Mg2SnO4 (Pbam) / rigid-ion Morse (force field) / bulk modulus: 144 GPa
B2 TiRh / PET-MAD-S 1.6 (machine-learned potential) (remark: doubtful: the cell is unstable against strain in DFT) / bulk modulus: 163 GPa
Mg$_{3}$Ni$_{3}$As$_{4}$ (P-43m, No. 215) / MACE-MPA-0 (machine-learned potential) / bulk modulus: 83 GPa
ordered Hf$_{0.75}$Zr$_{0.25}$N (Pm-3m, No. 221) / DFT (PBEsol) / bulk modulus: 288 GPa
Ni (Fm-3m) / DFT (PBEsol) / bulk modulus: 230 GPa [experiment: bulk modulus = 186 GPa (300 K)]
Ir$_{6}$PtNi (P-6m2, No. 187) / MACE-MPA-0 (machine-learned potential) / bulk modulus: 326 GPa
hexagonal Y$_{2}$O$_{3}$ (P-3m1, No. 164) / PET-OMat-S (machine-learned potential) / bulk modulus: 141 GPa [experiment: Y2O3 (Ia-3): bulk modulus = 145 GPa]
Sn$_{7}$Si$_{5}$ (C2, No. 5) / PET-MAD-S 1.6 (machine-learned potential) / bulk modulus: 54 GPa
ScBi$_{2}$AlO$_{6}$ (R3, No. 146) / SevenNet-l3i5 (machine-learned potential) / bulk modulus: 139 GPa
B2 ScPt (Pm-3m) / DFT (r2SCAN) / bulk modulus: 152 GPa
VMn$_{2}$Sn (Fm-3m, No. 225) / DFT (PBEsol) (remark: doubtful) / bulk modulus: 213 GPa
B20 NiSi / PET-MAD-S 1.6 (machine-learned potential) / bulk modulus: 164 GPa [experiment: bulk modulus = 161 GPa (powder, diamond anvil cell XRD at room temperature)]
InGaAlAs3 (P3m1) / r2SCAN+D3(BJ) / bulk modulus: 71 GPa
ErAl2 (Fd-3m) / DFT (r2SCAN) / bulk modulus: 83 GPa
rock-salt HfC (Fm-3m, No. 225) / DFT (PBE) / bulk modulus: 241 GPa [experiment: bulk modulus = 242 GPa (room-temperature experiment of Brown et al. 1966)]
B$_{2}$NP (Cm, No. 8) / PBE+D3(BJ) / bulk modulus: 193 GPa